When Sr<sub>2</sub>ZnTeO<sub>6</sub> [#225] is calculated with DFT (PBEsol) (remark: doubtful), the ε<sub>s</sub> is 26.7. Experiment gives Sr2ZnTeO6 (C2/m) a static permittivity of 14.1 (powder). When Cs2TeSe4 [C2/m] is calculated with DFT (PBEsol) (remark: doubtful), the ε<sub>s</sub> is 14.7. When NbSe<sub>2</sub>Br<sub>2</sub> [#12] is calculated with PBE+D3(BJ) (remark: doubtful), the ε<sub>s</sub> is 8.4. When B<sub>3</sub>P<sub>2</sub>N [#36] is calculated with DFT (PBE), the ε<sub>s</sub> is 9.3. When ZnCdSn<sub>2</sub>O<sub>6</sub> [#146] is calculated with DFT (PBE) (remark: doubtful), the ε<sub>s</sub> is 15.4. When SnGe<sub>2</sub>Si<sub>9</sub> [#8] is calculated with DFT (PBEsol) (remark: doubtful), the ε<sub>s</sub> is 14.6. When ordered Al<sub>0.75</sub>Ga<sub>0.25</sub>P [#215] is calculated with DFT (PBE), the ε<sub>s</sub> is 11.0. We ran DFT (PBE) on Y<sub>4</sub>AsO<sub>4</sub>Cl [#10] (remark: doubtful) and found that its ε<sub>s</sub> is 16.1. We ran DFT (PBEsol) on Li<sub>2</sub>BaCaH<sub>6</sub> [#225] (remark: doubtful) and found that its ε<sub>s</sub> is 90.2. When YAlO<sub>3</sub> [#155] is calculated with DFT (PBE), the ε<sub>s</sub> is 18.9. In experiments on YAlO3 (Pnma), the static permittivity is 15.7 (at 10 GHz). We ran DFT (PBE) on fluorite HfO<sub>2</sub> and found that its ε<sub>s</sub> is 38.8. When HfO2 (Fm-3m) is measured, the static permittivity is 22 (single crystal, 298 K, stabilized with 15% yttria). We ran DFT (PBE) on Li<sub>2</sub>TaNbO<sub>6</sub> [#38] and found that its ε<sub>s</sub> is 9.9. We ran DFT (PBEsol) on Sc<sub>2</sub>InN<sub>3</sub> [#11] (remark: doubtful) and found that its ε<sub>s</sub> is 44.2. We ran DFT (PBEsol) on SnGe<sub>3</sub>S<sub>6</sub>Se<sub>2</sub> [#1] and found that its ε<sub>s</sub> is 10.0. We ran DFT (PBE) on zincblende AlP and found that its ε<sub>s</sub> is 10.4. Experimentally, it has a static permittivity of 9.8 (zincblende). When ZrSiO4 [P2] is calculated with DFT (PBEsol), the ε<sub>s</sub> is 6.6. As measured, ZrSiO4 (zircon, I41/amd) has a static permittivity of 12 (293 K).